Simulation summary

compound; symmetry; case; method; remark; result; observed
C14 Os2Zr; -; at p = 1.5 GPa; PBE; -; average volume per atom 16.8 A^3/atom; Os2Zr (P63/mmc) at ambient pressure: volume 16.57 Å³/atom (diffraction)
wurtzite gallium arsenide; P6_3mc; at p = 2 GPa; r2SCAN; doubtful: the result may have an error that comes from the set-up or the analysis; electron band mass 0.09 m_0; GaAs (phase not stated) at ambient pressure: electron mass 0.0667 m_e (28 K, band-edge mass, conduction band minimum, cyclotron resonance)
Cs2GeCl3I3; R3m; +0.75% [0001] uniaxial strain; HSE06; -; computed smallest direct gap 1.092 eV; -
TaWS4; P-6m2; +3% biaxial strain in the (0001) plane, other dimensions held; PBE+D3(BJ); -; "mean nearest-neighbor separation 2.460 Å; distance from tantalum to the closest atom in its first coordination shell 2.473 Å; maximum first-shell bond length around tantalum 2.473 Å"; -
HfBaO2; R3m; -; PBEsol; -; "lattice parameter a 3.653 Å; lattice constant c 20.43 Å; density ρ 7.340 g/cm³; mean nearest-neighbor separation 2.144 Å"; -
MoSi2-type Au2Al; I4/mmm; using the MnAu2 cell parameters; PBE; -; computed band gap 0.00 eV; unstrained Au2Al (phase not stated): band gap 0 eV (metallic, no gap)
TaSiCSn; P3m1; -; PET-MAD-S 1.6 (machine-learned potential); -; E_form 0.63 eV atom⁻¹; -
NiPtCoFe; Pmmm; biaxially strained by -1% in the (001) plane; PBEsol; -; "maximum first-shell bond length around iron 2.586 Å; relative change in the (001) interplanar spacing 1.040 %"; -
ZnTe; F-43m; -; bond-order (force field); -; average volume per atom 27.4 A^3/atom; volume 28.22 Å³/atom (diffraction)
ordered Mg0.75Zn0.25O; Pm-3m; -; SevenNet-0 (machine-learned potential); -; "longitudinal acoustic velocity (polycrystalline average) 7.753 km s⁻¹; transverse sound velocity v_t of the polycrystalline aggregate 4.359 km s⁻¹; elastic Debye temperature θ_D 675.0 K"; -
bismuth; Fm-3m; -; SevenNet-0 (machine-learned potential); -; average volume per atom 31.6 A^3/atom; Bi (R-3m): volume 35.07 Å³/atom (78 K, diffraction)
InGaAs2; Cm; Cm order with 44% unlike pairs; r2SCAN; -; "density ρ 5.423 g/cm³; mean nearest-neighbor separation 2.500 Å; lattice parameter a 21.67 Å; cell parameter along the b axis 4.165 Å; lattice constant c 7.217 Å; angle β between the conventional lattice vectors a and c 109.4 deg"; -
Fe6PtPd; P4/mmm; -; PET-OMat-S (machine-learned potential); -; average volume per atom 13.0 A^3/atom; -
CoVSi; F-43m; -; MACE-MPA-0 (machine-learned potential); -; E_form -0.46 eV atom⁻¹; -
HfZr2SiO8; I-4m2; -; revPBE; doubtful: it includes the strain energy of another functional's geometry; E_form -2.95 eV atom⁻¹; -
KLiNb2O6; R3; -; PBEsol; -; direction-averaged hole mass m_h (harmonic mean) 1.669 m_0; -
Cu2H2OS; Pm; +1.6% biaxial strain parallel to (001), zero out-of-plane strain; HSEsol; -; computed band gap 1.34 eV; -
ordered MgTe0.5S0.5; P-4m2; -; LDA; -; direction-averaged hole mass m_h (harmonic mean) 0.584 m_0; -
monoclinic NaOH; P21/m; -; r2SCAN+D4; -; E_form -1.48 eV atom⁻¹; NaOH (Cmcm): formation enthalpy -427 kJ/mol (298 K)
Bi2Sb4Te9; -; sheet; PBE; -; direction-averaged hole mass m_h (harmonic mean) 0.528 m_0; -
marcasite-type osmium diantimonide; -; +2% uniaxial deformation along [100], cell otherwise fixed; PBEsol; -; minimum optical phonon frequency ω_min at the Γ point (imaginary modes negative) 91.25 cm⁻¹; -
WTa; Cmmm; -; PBEsol; doubtful: it includes the strain energy of another functional's geometry; ΔE relative to P2/m -11.90 meV/atom; -
VHfO4; P-4m2; -; PBE; without LO-TO splitting; highest phonon wavenumber at q = 0 (without LO–TO splitting) 683 cm⁻¹; -
Al3PAsSb; Cm; -; r2SCAN+D3(BJ); -; computed band gap 1.18 eV; -